- RhAsTe, (001)-oriented film, thickness of about 12 Å, with substitution of the outermost As by Sb: WC E_vac − E_VBM 4.9 eV
- BiInS3(001) surface in Pnma, slab thickness = 19.5 Å: r2SCAN E_vac − E_VBM 6.2 eV
- Sb2Te5 in C2/m, 2D sheet, 2L: LDA E_vac − E_VBM 5.2 eV
- ordered GaSe0.75S0.25 in C2/m, 2D sheet, 3L: r²SCAN+rVV10 (remark: doubtful) E_vac − E_VBM 5.6 eV
- Ge3SiC in Cm, (010) surface, 7.3 Å film: optB88-vdW E_vac − E_VBM 4.9 eV
- Hg2ZnS3(010) surface in Cmc2_1, slab thickness = 3.5 Å: rMS-RPBEl E_vac − E_VBM 5.5 eV
- SrTe3 in P-421m, (100) surface, 7.8 Å film: r2SCAN E_vac − E_VBM 5.4 eV
- Po3Bi2 in R-3m, 2D sheet, 3L: HSEsol E_vac − E_VBM 5.0 eV
- SiSSe in P21/c, sheet, 1 layer: LAK E_vac − E_VBM 6.6 eV
- ordered Cs0.5Li0.5I(001) surface in P4/nmm, slab thickness = 10.5 Å: HSE06 E_vac − E_VBM 5.9 eV
- magnesium tetraboride(001) surface in Pnma, slab thickness = 7.4 Å: r2SCAN E_vac − E_VBM 3.7 eV
- GeSi3 in Pmmn, (001) surface, 21.9 Å film, hydrogen-capped: HSE12 E_vac − E_VBM 5.2 eV
- silicon diphosphide, 2D sheet: N12 E_vac − E_VBM 5.6 eV
- ordered W0.4Mo0.6S0.8Se1.2 in Cm, 2D sheet, layer number N = 1: rVV10 E_vac − E_VBM 5.6 eV
- CsCaSbBr6 in P312, (11-20) surface, 14.7 Å film: SCAN+rVV10 E_vac − E_VBM 6.7 eV
- In2Al3N5 in C2, (100) surface, 14.6 Å film: PBEsol E_vac − E_VBM 4.1 eV
- B5N4P(100) surface in I-4, slab thickness = 6.0 Å: r²SCAN+D4 E_vac − E_VBM 5.4 eV
- Cs2SiH6(110) surface in Fm-3m, slab thickness = 11.8 Å: N12 E_vac − E_VBM 4.0 eV
- BeZn3Se4(11-20) surface in R3m, slab thickness = 9.7 Å: r²SCAN+rVV10 E_vac − E_VBM 6.0 eV
- Cd2SnBr6 in C2/m, sheet, 2 layers: r²SCAN+D3(BJ) E_vac − E_VBM 6.5 eV
- InGaSb2 in Pmc21, (110) surface, 3.9 Å film: SCAN+rVV10 E_vac − E_VBM 5.0 eV
- Si3Ge2Sn(100) surface in I-4m2, 8.0-Å-thick slab passivated with hydrogen: HISS E_vac − E_VBM 4.9 eV
- SrTiF6 in R-3m, (11-20) surface, 7.2 Å film: HSE06 E_vac − E_VBM 11.1 eV
- BiSF, O substituting for S in a sheet, 25% O: WC (remark: doubtful) E_vac − E_VBM 6.9 eV
- Sr4CaTe5 in I4/mmm, (110) surface, 6.6 Å film: N12 E_vac − E_VBM 4.4 eV
- NaBa2O6I(110) surface in Fm-3m, slab thickness = 11.7 Å: r2SCAN E_vac − E_VBM 5.9 eV
- GeS in P63mc, sheet, 2 layers: HSE06 (remark: doubtful) E_vac − E_VBM 6.8 eV; vs measured: GeS (orthorhombic (GeS-type, Pnma)): ionisation energy = 5.7 eV (photoemission)
- CuSe2Cl in P2_1/c, 2D sheet, layer number N = 1: r²SCAN+D3(BJ) E_vac − E_VBM 5.7 eV
- ordered Hg0.5Zn0.5Se0.25Te0.75(11-20) surface in P3m1, slab thickness = 8.7 Å: r2SCAN E_vac − E_VBM 5.5 eV
- Li2TeF6(10-11) surface in P-31m, slab thickness = 9.6 Å: HSEsol E_vac − E_VBM 8.1 eV
- VNICl3 in P-1, 2D sheet, layer number N = 1: r²SCAN+rVV10 E_vac − E_VBM 6.8 eV
- InGa5Se2S4 in Cm, 2D sheet, layer number N = 1: TASK (remark: doubtful) E_vac − E_VBM 6.4 eV